[r2SCAN+rVV10] TiV2 intermetallic in I4/mmm: shear modulus = 54 GPa, Young's modulus = 140 GPa
[RPBE] ZrAgZn in P63/mmc, (10-12) surface (remark: on (10−12), next to Ag, Zn and Zr): RPBE dissociative adsorption energy of O2 (adjacent fragments) = -7.36 eV
[r2SCAN] Na3OsO4(OH)2 in P21/m: computed electronic band gap = 0.92 eV
[r2SCAN] Hf4C3N in I4/mmm, (001) surface plane: surface energy per unit area = 1.82 J/m²
[PBEsol] WMo intermetallic in Cmmm, (131) surface plane: WF = 4.29 eV
[r2SCAN+rVV10] Ti4GeSi7 in P-1: K0 = 135 GPa
[r2SCAN] BaCu4S4 in P-3m1, (11-21) surface: surface energy per unit area = 0.10 J/m²
[r2SCAN] YGa in Pm-3m: formation energy = -0.65 eV per atom [measured: YGa (Cmcm): formation enthalpy -140 kJ/mol (powder, high-temperature direct synthesis calorimetry)]
[r2SCAN] PdGe32Si31 in P-43m: V/N = 21.3 A^3/atom
[r2SCAN+rVV10] HfGeTe4 in Cmc21: formation energy = -0.53 eV per atom
[r2SCAN+rVV10] AgGa5Te8 (silver gallium telluride) in P-42m: ε_static (point-charge screening) = 12.7
[r2SCAN] Ca16GaAl23O52 (calcium gallium aluminum oxide) in I-4: theoretical density = 2.63 g cm⁻³, E_hull (compound itself excluded from the hull) = 40 meV per atom, energy of cohesion = 6.14 eV per atom
[r2SCAN] manganic fluoride in R-3c: formation energy = -2.84 eV per atom [measured: MnF3 (C2/c): formation enthalpy -1071 kJ/mol (298.15 K)]
[r2SCAN] Ti4VSi3 (titanium vanadium silicide) in I4/mcm, (321) surface plane: surface energy per unit area = 2.34 J/m²
[the study of adsorption in HSE06+D4 (starting from r2SCAN+rVV10's structures)] CuMg2InTe4 (copper magnesium indium telluride) in I-42m, (102) surface plane: ΔE_ads of O (HSE06-D4) = 0.89 eV, ΔE_ads of S (HSE06-D4) = 0.07 eV, oxygen adsorption energy minus sulfur adsorption energy using HSE06 with the D4 dispersion correction = 0.821 eV
[r2SCAN] MgSnP2 in I-42d: hydrogenic donor ionization energy ED = 21.5 meV, aB* of a hydrogen-like donor = 31.4 angstrom, ε_static (point-charge screening) = 10.6
[r2SCAN+rVV10] Ga2Se5 (gallium selenide) in P-1: formation energy = -0.47 eV per atom
[r2SCAN+D4] La3C2 (lanthanum carbide) in R-3m, (11-20) surface plane: WF = 2.14 eV
[r2SCAN] barium bismuth tantalate in I4/mmm, (310) surface plane: surface energy per unit area = 0.98 J/m²
[r2SCAN] MgCuAs (magnesium copper arsenide) in Pnma, (013) surface plane: surface energy per unit area = 0.77 J/m²
[r2SCAN+rVV10] Si24OSe47 in P1, (-211) surface plane: surface energy per unit area = 0.13 J/m²
[r2SCAN+rVV10] KPb4Se5 (potassium lead selenide) in C2/m, (201) surface plane: WF = 4.69 eV
[HSE06] Pd2Sc2O7 (palladium scandium oxide) in Fd-3m, without spin polarization: V/N = 10.6 A^3/atom
[RPBE] bilayer Ruddlesden-Popper Sr3Mo2O7, (001) surface plane (remark: on (001), nearest to O and Sr): activation barrier Ea for dissociating gaseous H2 on the surface, calculated with the RPBE functional = 0.24 eV, transition-state energy ETS for dissociative adsorption of H2 with the RPBE functional = 0.24 eV
[r2SCAN+DMFT at 600 K with a fixed double counting] Co5Ga intermetallic in C2/m, double counting: fixed, kelvin: 600: magnetic-ion character at the poorer band edge in DMFT, set to 0 if gapless or if a wide band determines the gap = 0.00 %
[DD-r2SCANH with spin-orbit coupling] CaGeN2 in I-42d: computed electronic band gap = 4.64 eV
[r2SCAN] Heusler Co2FeGa, (110) surface plane: surface energy per unit area = 2.23 J/m²
[r2SCAN] AgCdInS3 in Cc, no spin: formation energy = -0.64 eV per atom
[r2SCAN+rVV10] Zr5CuSb3 (zirconium copper antimonide) in P6_3/mcm, (0001) surface plane: WF = 3.34 eV
[r2SCAN+rVV10] AuSb (gold antimonide) in Fm-3m: net magnetic moment μ = 0.00 μB per atom
[r2SCAN] Ba7Ir6O19 (barium iridium oxide) in C2/m, (001) surface plane: surface energy per unit area = 0.59 J/m²
[r2SCANh] Ag4CrIr3(SO4)8 in P-1: formation energy = -1.23 eV per atom